r²SCAN+rVV10 gives Ca2PI (space group R-3m) a volume of 29.2 Å³/atom. In experiments on it, the volume is 29.75 Å³/atom (diffraction).

r²SCAN+rVV10 and r²SCAN predicts that BaZnOTe (space group P63mc) (remark: signs depend on the cell's orientation) has a piezoelectric stress constant (e15) of 0.23 C/m2, a piezoelectric stress constant (e31) of 0.03 C/m2 and a piezoelectric stress constant (e33) of 0.12 C/m2.

r2SCAN meta-GGA gives Al3Ir (space group P6_3/mmc) an unscreened plasma energy ħω_pl of 3.4 eV, an rms Fermi velocity of 0.54 ×10⁶ m/s, a spin-summed Fermi-level DOS of 0.23 per eV per atom, an electron–phonon mass-enhancement parameter λ of 0.59, a λtr of 0.36 and an energy below which phonons contribute 50% of the transport coupling constant λtr of 14 meV.

r2SCAN meta-GGA predicts that NbVO5 (space group P4/nmm) has a formation energy per atom of -2.71 eV atom⁻¹.

r²SCAN with spin–orbit coupling predicts that electrons as charge carriers in TiPO4F (space group C2/c) has a thermoelectric power (TEP) at 300 K with doping of 1e+18 per cubic centimetre of -685 μV/K, a thermoelectric power (TEP) at 300 K with doping of 1e+19 per cubic centimetre of -488 μV/K, a thermoelectric power (TEP) at 300 K with doping of 1e+20 per cubic centimetre of -293 μV/K and a thermoelectric power (TEP) at 300 K with doping of 1e+21 per cubic centimetre of -122 μV/K.

HSE06 with spin–orbit coupling gives electrons in Ag2GeTe2Se (space group Cmc21) a thermoelectric power (TEP) at 300 K with doping of 1e+18 per cubic centimetre of -207 μV/K, a thermoelectric power (TEP) at 300 K with doping of 1e+19 per cubic centimetre of -72 μV/K and a thermoelectric power (TEP) at 300 K with doping of 1e+20 per cubic centimetre of -59 μV/K.

r²SCAN with spin–orbit coupling predicts that NbAs2 (space group C2/m) (remark: The undoped crystal's own electrons and holes change the coefficient by 10 μV/K or more up to 10²⁰ per cm³ at 300 K, up to 10²¹ at 600 K and up to 10²¹ at 900 K, and the second set's often at heavier doping and lower temperature too. Those values, of which some even have their sign reversed, hang on the overlap, and on giving electrons and holes the same relaxation time. r2SCAN can close a real gap. HSE06 gives these bands no gap) has an intrinsic thermopower at 300 K with a scattering rate proportional to the density of states of -46 μV/K, an intrinsic thermopower at 600 K with a scattering rate proportional to the density of states of -47 μV/K and an intrinsic thermopower at 900 K with a scattering rate proportional to the density of states of -43 μV/K.

r2SCAN meta-GGA gives Ag3LaP2S8 (space group C2/c) a root-mean-square displacement of silver atoms along a at 298 K of 0.161 angstrom, a b-axis RMS displacement of Ag at 298 K of 0.181 angstrom, an Ag c-axis RMS displacement at 298 K of 0.166 angstrom, a root-mean-square displacement of lanthanum atoms along a at 298 K of 0.130 angstrom, a b-axis RMS displacement of La at 298 K of 0.112 angstrom and a La c-axis RMS displacement at 298 K of 0.111 angstrom.

r²SCAN and r²SCAN+rVV10 predicts that Ca3Ba3As4P2 (space group P-62m) has an ε(0) of 12.9.

r²SCAN+U gives FeCuAgF6 (space group C2/c) an average on-site IFC (Ag) of 56 N/m, an average on-site IFC (Cu) of 225 N/m, an average on-site IFC (Fe) of 321 N/m and an average on-site IFC (F) of 111 N/m.

HSE06 with spin–orbit coupling predicts that holes in the valence band of Ba2GeP2 (space group P2_1/c) has a peak τ-scaled power factor σS²/τ at 300 K of 8.2 ×10¹⁰ W/(m K² s), a peak τ-scaled power factor σS²/τ at 600 K of 19 ×10¹⁰ W/(m K² s) and a peak τ-scaled power factor σS²/τ at 900 K of 22 ×10¹⁰ W/(m K² s).

r2SCAN meta-GGA predicts that carbon nitride imide (C2HN3) has a root-mean-square displacement of carbon atoms along a at 298 K of 0.049 angstrom, a b-axis RMS displacement of C at 298 K of 0.048 angstrom, a C c-axis RMS displacement at 298 K of 0.046 angstrom, a root-mean-square displacement of hydrogen atoms along a at 298 K of 0.110 angstrom, a b-axis RMS displacement of H at 298 K of 0.157 angstrom and a H c-axis RMS displacement at 298 K of 0.108 angstrom.

r²SCAN with spin–orbit coupling predicts that Sn5SeS4 (space group C2/m) (remark: The undoped crystal's own electrons and holes change the coefficient by 10 μV/K or more up to 10¹⁹ per cm³ at 300 K, up to 10²⁰ at 600 K and up to 10²⁰ at 900 K, and the second set's often at heavier doping and lower temperature too. Those values, of which some even have their sign reversed, hang on the gap, and on giving electrons and holes the same relaxation time. r2SCAN usually makes a gap too narrow. HSE06 gives these bands a gap of 0.13 eV) has a thermoelectric power of the undoped crystal along its lowest-resistivity direction at 300 K of -62 μV/K, a thermoelectric power of the undoped crystal along its lowest-resistivity direction at 600 K of -36 μV/K, a thermoelectric power of the undoped crystal along its lowest-resistivity direction at 900 K of -19 μV/K, a S (undoped, second-best conducting axis, 300 K) of -54 μV/K, a S (undoped, second-best conducting axis, 600 K) of -36 μV/K and a S (undoped, second-best conducting axis, 900 K) of -21 μV/K.

r2SCAN meta-GGA predicts that ZnH4C4O4 (space group C2/c) has a phonon cut-off frequency ν_max of 3097 1/cm, an average phonon frequency of 962 1/cm, a Debye temperature from the mean lattice vibrational frequency of 1845 K, a widest gap in the phonon density of states of 1421 1/cm, a zero-point energy (ZPE) of 178.8 meV per atom and a specific isochoric heat capacity cv at T = 298 K of 0.803 kJ/(kg K).

r2SCAN meta-GGA predicts that MoMg2SrN4 (space group Pmn2_1) (at 300 K) has a median phonon MFP for thermal transport of 98 nm, a median speed of heat-carrying phonons of 3.4 km s⁻¹ and a median τph (heat carriers) of 25 ps.

r2SCAN meta-GGA gives BiLiF4 (space group I4_1/a) (at 300 K) a size of cubic forces relative to harmonic forces in per cent for classical thermal motion of 21, a percent of heat-carrying phonon scattering due to four-phonon processes of 13 and a wave-like tunneling share of κL in percent of 27.